Simulation summary

- Sn2SSe (Pmc21), sheet, 4 layers: DFT-r2SCAN calculated smallest direct gap 1.088 eV
- ordered GaSe0.5S0.5 (P-3m1), sheet, 4 layers: PBE+D3(BJ) calculated smallest direct gap 1.480 eV
- In4GaP5 (Imm2), (100) surface, 6.1 Å film: HSE06@PBE calculated smallest direct gap 1.336 eV [observed: bulk Ga0.2In0.8P (alloy, F-43m): band gap = 1.54 eV (single crystal, 300 K, direct, absorption)]
- SnPtSe4 (C2/m), sheet, 1 layer: DFT (LDA) calculated smallest direct gap 1.131 eV
- SnBiSbTe4 (C2/m), sheet, 2 layers: DFT-r2SCAN calculated smallest direct gap 0.627 eV
- ordered GaP0.8As0.2 (R3m), (11-20) surface, 7.8 Å film: PBE+D3 calculated smallest direct gap 1.646 eV [observed: GaP0.8As0.2 (alloy, F-43m): smallest direct gap = 2.44 eV (polycrystal, 1e+17 carriers per cm³, 300 K, electroreflectance)]
- orthorhombic germanium monosulfide (Pnma), sheet, 4 layers: HSE06@PBE calculated smallest direct gap 1.943 eV [observed: bulk GeS (Pnma): smallest direct gap = 1.59 eV (single crystal, 295 K, photoreflectance)]
- HfO2, (100) film, about 10 Å thick, with S for the outermost O: HSE06@PBE calculated smallest direct gap 3.062 eV
- demicheleite-(I) (bismuth sulfoiodide) (Pnma), (010) surface, 6.3 Å film: PBE0@PBE calculated smallest direct gap 3.107 eV [observed: bulk BiSI (Pnma): smallest direct gap = 1.63 eV (room-temperature photoluminescence peak)]
- B1 lithium chloride, (001) surface, 5.1 Å film: HSEsol calculated smallest direct gap 7.153 eV [observed: bulk LiCl (Fm-3m): band gap = 9.33 eV]
- ordered Cd0.5Hg0.5Br2 (C2/m): r2SCAN+rVV10 calculated smallest direct gap 2.430 eV
- LiAgF4 (P21/c): HSE06@PBE calculated smallest direct gap 3.752 eV
- Mg2AsI (P3m1), (11-20) surface, 4.1 Å film: SCAN calculated smallest direct gap 2.298 eV
- potassium bismuth sulfide, (11-20) film, about 10 Å thick: DFT (LDA) calculated smallest direct gap 1.130 eV
- Na3Bi (Fm-3m), (110) surface, 13.4 Å film: DFT-HSE06 (remark: doubtful: the gap is so narrow that the bands may be crossed or inverted) calculated smallest direct gap 0.099 eV [observed: Na3Bi (6-layer polytype, P63/mmc): band gap = 0.07 eV (film, 3 layers, 4.5 K, scanning tunnelling spectroscopy)]
- GaAl2P3 (Imm2), (010) surface, 11.7 Å film: PBE0@PBE calculated smallest direct gap 3.215 eV
- 4H-silicon carbide, (10-10) surface, 5.4 Å film, hydrogen-capped: WC calculated smallest direct gap 3.110 eV [observed: bulk SiC (3C, F-43m): smallest direct gap = 6.0 eV (298 K)]
- NaC (I41/acd): HSE06@PBE calculated smallest direct gap 4.731 eV
- lithium vanadium oxyfluoride (C2/m), (110) surface, 7.9 Å film: DFT-HSE06 calculated smallest direct gap 1.845 eV
- rutile SnO2 (P42/mnm), (001) surface, 8.0 Å film: WC calculated smallest direct gap 0.579 eV [observed: SnO2 (P42/mnm): band gap = 3.7 eV (n-type)]
- zirconium disulfide (P21/c), (001) surface, 12.4 Å film: AM05 calculated smallest direct gap 1.106 eV
- 6H-zinc sulfide, (10-10) surface, 4.4 Å film: DFT-r2SCAN calculated smallest direct gap 1.130 eV [observed: bulk ZnS (6H, P63mc): band gap = 3.84 eV]
- indium sulfide (R-3c): HSE06@PBE calculated smallest direct gap 1.303 eV [observed: In2S3 (β, I41/amd): smallest direct gap = 2.03 eV (300 K, optical)]
- cubic boron arsenide (F-43m), (110) surface, 20.4 Å film: GLLB-SC calculated smallest direct gap 1.848 eV [observed: bulk BAs (zinc blende, F-43m): smallest direct gap = 4.12 eV (300 K, spectroscopic ellipsometry)]